When Bi$_{2}$O$_{6}$Te in Aea2 (+1.5% biaxial strain in (001), no Poisson relaxation) is calculated with DFT (PBEsol), the m$_{h}$* (harmonic average over directions) is 2.792 m₀, the E$_{strained}$ − E$_{unstrained}$ is 3.948 meV/atom and the mean in-plane stress (negative in compression) is 3.456 GPa.
We ran MACE-MPA-0 (machine-learned potential) on K$_{2}$O$_{5}$Zr$_{2}$ in C2/m and found that its formation energy from the elements is -2.87 eV atom⁻¹.
When CuPPt$_{5}$ in P4/mmm is calculated with PET-MAD-S 1.6 (machine-learned potential), the B$_{0}$ is 209 GPa.
When CaO$_{6}$Ru$_{2}$Sr in P4/mmm is calculated with hybrid DFT (HSE06), the maximum atom-resolved spin moment is 1.636 μB.
When Ca$_{2}$Ga$_{3}$LaPdPt$_{2}$ in Amm2 (under an applied pressure of 3 GPa) is calculated with hybrid DFT (HSE06), the computed energy gap is 0.00 eV.
When stannic sulfide (SnS$_{2}$) in P2$_{1}$/c is calculated with r²SCANh, the computed minimum direct band gap is 3.037 eV. In the lab, SnS2 (CdI2 type, P-3m1) shows a smallest direct gap of 2.88 eV (single crystal, forbidden direct transitions, optical absorption).
We ran HSE12 on RhSn$_{2}$ in Cmce and found that its volume is 20.1 Å3/atom. Experimentally, RhSn2 (I4/mcm) has a volume of 19.37 Å³/atom (diffraction).
When NbRu2Pt in P4/mmm is calculated with DFT (r2SCAN), the lattice constant a is 3.920 Å, the unit-cell parameter c is 3.852 Å, the ρ$_{calc}$ is 13.75 g/cm³ and the mean nearest-neighbor separation is 2.748 Å.
When PtSSe in P3m1 (+0.5% [11$\bar{2}$0] uniaxial strain) is calculated with r²SCAN+D3(BJ), the ⟨ε$_{⊥}$⟩ is -0.262 %.
When F$_{6}$NO$_{2}$P in C2/m is calculated with QSGW, the computed energy gap is 11.45 eV.
When Br$_{6}$CsKRe in F$\bar{4}$3m is calculated with DFT (r2SCAN) (remark: not the ground state), the formation energy from the elements is -1.35 eV atom⁻¹.
When Pd$_{3}$Zn$_{8}$ in C2/m is calculated with hybrid DFT (HSE06), the computed energy gap is 0.00 eV.